Computed values

1. Sn3Pb3C4Ge2 (space group Pmm2): PBEsol V/N 21.0 Å³ per atom
2. OsMnSi$_2$ (space group P2$_1$, #4), 12 GPa: PET-OMat-S (machine-learned potential) V/N 12.0 Å³ per atom
3. wolframite-type WMgO$_4$, +1% (001) biaxial strain: r²SCAN V/N 11.1 Å³ per atom [measured: unstrained WMgO4 (P2/c): volume = 11.00 Å³/atom (diffraction)]
4. Ti2MnF9 (space group P-3m1): PBEsol V/N 15.2 Å³ per atom
5. AuTa$_4$ (space group I4/m, #87): HISS V/N 17.8 Å³ per atom
6. ordered Ga$_{0.2}$Al$_{0.8}$N (space group I-4, #82), under uniaxial strain of +2% in the [110] direction: PET-OMat-S (machine-learned potential) V/N 11.0 Å³ per atom
7. Bi$_2$O$_2$S (space group Pnnm, #58), 4.5 GPa: PBEsol V/N 16.6 Å³ per atom
8. InAu$_2$ (space group C2/m, #12): r2SCAN-L V/N 20.0 Å³ per atom
9. GaNi$_2$S$_3$ (space group Cc, #9): PBEsol V/N 16.6 Å³ per atom
10. Co$_7$Rh (space group P-6m2, #187): r²SCAN V/N 11.2 Å³ per atom
11. CaSbS$_3$ (space group R-3, #148): r2SCAN+D3(BJ) V/N 26.4 Å³ per atom
12. InCuPdTi (space group F-43m, #216): LAK V/N 16.6 Å³ per atom